ordered In$_{0.8}$Al$_{0.2}$Sb (I$\bar{4}$m2) by PET-OMat-S (machine-learned potential) -> arithmetic mean of the Voigt and Reuss shear moduli 18.96 GPa, modulus of elasticity (Hill average) 49.22 GPa, elastic modulus C$_{11}$ 70.21 GPa, elastic modulus C$_{12}$ 19.97 GPa, elastic modulus C$_{13}$ 32.24 GPa, elastic modulus C$_{33}$ 56.59 GPa
AlGaV$_2$O$_8$ (Cm) by HSE12 -> arithmetic mean of the Voigt and Reuss shear moduli 74.54 GPa, modulus of elasticity (Hill average) 193.0 GPa, highest zone-center phonon frequency of the computed cell 1036 cm⁻¹, ΔE$_{mix}$ vs. C2/m AlVO$_4$ and C2/m GaVO$_4$ 5.567 meV per atom, ν$_H$ 0.295, longitudinal wave velocity of the polycrystalline aggregate 7.848 km s⁻¹
Ti$_5$Ir (Cmmm) by PET-OMat-S (machine-learned potential) -> arithmetic mean of the Voigt and Reuss shear moduli 31.15 GPa, modulus of elasticity (Hill average) 86.58 GPa, ν$_H$ 0.390, longitudinal wave velocity of the polycrystalline aggregate 4.811 km s⁻¹, transverse sound velocity v$_t$ of the polycrystalline aggregate 2.047 km s⁻¹, Debye temperature Θ$_D$ from the average sound velocity 273.0 K
Hf$_2$Ti$_2$As (P$\bar{3}$m1) by PBEsol -> arithmetic mean of the Voigt and Reuss shear moduli 32.69 GPa, modulus of elasticity (Hill average) 89.23 GPa, elastic modulus C$_{11}$ 142.6 GPa, elastic modulus C$_{12}$ 91.13 GPa, elastic modulus C$_{13}$ 85.85 GPa, elastic modulus C$_{33}$ 183.4 GPa
Mg$_6$IrPd$_2$ (P$\bar{3}$m1) by PET-OMAD-S (machine-learned potential) -> arithmetic mean of the Voigt and Reuss shear moduli 26.53 GPa, modulus of elasticity (Hill average) 70.73 GPa, elastic modulus C$_{11}$ 138.8 GPa, elastic modulus C$_{12}$ 61.37 GPa, elastic modulus C$_{13}$ 29.93 GPa, elastic modulus C$_{33}$ 122.4 GPa
Cd$_2$Hg$_2$S$_3$Te (Pc) by PET-OMat-S (machine-learned potential) -> arithmetic mean of the Voigt and Reuss shear moduli 14.72 GPa, modulus of elasticity (Hill average) 39.85 GPa, highest zone-center phonon frequency of the computed cell 261.3 cm⁻¹, ΔE$_{mix}$ vs. Pmn21 Hg$_4$S$_3$Te and Pmn21 Cd$_4$S$_3$Te 3.044 meV per atom, ν$_H$ 0.353, longitudinal wave velocity of the polycrystalline aggregate 3.259 km s⁻¹
Sb$_4$Se$_3$ (R$\bar{3}$m) by rev-vdW-DF2 -> arithmetic mean of the Voigt and Reuss shear moduli 21.99 GPa, modulus of elasticity (Hill average) 55.52 GPa, elastic modulus C$_{11}$ 82.74 GPa, elastic modulus C$_{12}$ 26.70 GPa, elastic modulus C$_{13}$ 27.28 GPa, elastic modulus C$_{33}$ 42.05 GPa
Cu$_2$CdGeTe$_2$Se$_2$ (C2) by PBEsol -> arithmetic mean of the Voigt and Reuss shear moduli 22.58 GPa, modulus of elasticity (Hill average) 60.08 GPa, ν$_H$ 0.331, longitudinal wave velocity of the polycrystalline aggregate 3.862 km s⁻¹, transverse sound velocity v$_t$ of the polycrystalline aggregate 1.943 km s⁻¹, Debye temperature Θ$_D$ from the average sound velocity 221.3 K
BiSb3S4Br4 (P1) by PET-OMAD-S+D3(BJ) (machine-learned potential) -> arithmetic mean of the Voigt and Reuss shear moduli 18.61 GPa, modulus of elasticity (Hill average) 47.33 GPa, highest zone-center phonon frequency of the computed cell 307.2 cm⁻¹, ΔE$_{mix}$ vs. C2/m SbSBr and C2/m BiSBr -1.661 meV per atom, ν$_H$ 0.272
Na3CuCl4 (I-42m) by r²SCAN -> arithmetic mean of the Voigt and Reuss shear moduli 3.51 GPa, modulus of elasticity (Hill average) 10.04 GPa, elastic modulus C$_{11}$ 28.00 GPa, elastic modulus C$_{12}$ 23.09 GPa, elastic modulus C$_{13}$ 23.05 GPa
TiNbCN (Pmma) by PET-OMat-S (machine-learned potential) -> arithmetic mean of the Voigt and Reuss shear moduli 121.2 GPa, modulus of elasticity (Hill average) 314.7 GPa, ν$_H$ 0.298, longitudinal wave velocity of the polycrystalline aggregate 8.026 km s⁻¹, transverse sound velocity v$_t$ of the polycrystalline aggregate 4.304 km s⁻¹, Debye temperature Θ$_D$ from the average sound velocity 651.8 K [measured: TiNbCN (alloy, Fm-3m): Young's modulus = 460 GPa (sound velocity), Poisson's ratio = 0.22 (sound velocity)]
Mg$_2$RhAl$_3$ (R$\bar{3}$m) by SevenNet-l3i5 (machine-learned potential) -> arithmetic mean of the Voigt and Reuss shear moduli 36.44 GPa, modulus of elasticity (Hill average) 96.58 GPa, elastic modulus C$_{11}$ 126.1 GPa, elastic modulus C$_{12}$ 62.21 GPa, elastic modulus C$_{13}$ 72.25 GPa, elastic modulus C$_{33}$ 176.8 GPa
ordered K$_{0.5}$Na$_{1.5}$Te (P$\bar{4}$m2) by PBEsol -> arithmetic mean of the Voigt and Reuss shear moduli 8.11 GPa, modulus of elasticity (Hill average) 21.19 GPa, elastic modulus C$_{11}$ 30.38 GPa, elastic modulus C$_{12}$ 12.29 GPa, elastic modulus C$_{13}$ 11.96 GPa
KTlPb$_2$Cl$_6$ (R3) by PET-MAD-S 1.6 (machine-learned potential) -> arithmetic mean of the Voigt and Reuss shear moduli 5.62 GPa, modulus of elasticity (Hill average) 15.51 GPa, elastic modulus C$_{11}$ 34.52 GPa, elastic modulus C$_{12}$ 23.67 GPa, elastic modulus C$_{13}$ 18.16 GPa, elastic modulus C$_{33}$ 20.00 GPa
Zn$_4$HfSn$_3$O$_{12}$ (P$\bar{1}$) by PBEsol -> arithmetic mean of the Voigt and Reuss shear moduli 83.37 GPa, modulus of elasticity (Hill average) 217.7 GPa, highest zone-center phonon frequency of the computed cell 713.1 cm⁻¹, ν$_H$ 0.305, longitudinal wave velocity of the polycrystalline aggregate 6.338 km s⁻¹, transverse sound velocity v$_t$ of the polycrystalline aggregate 3.354 km s⁻¹
CaNiCuSi (P6$_3$mc) by PET-OMat-S (machine-learned potential) -> arithmetic mean of the Voigt and Reuss shear moduli 39.43 GPa, modulus of elasticity (Hill average) 100.9 GPa, elastic modulus C$_{11}$ 188.8 GPa, elastic modulus C$_{12}$ 68.34 GPa, elastic modulus C$_{13}$ 29.00 GPa, elastic modulus C$_{33}$ 102.3 GPa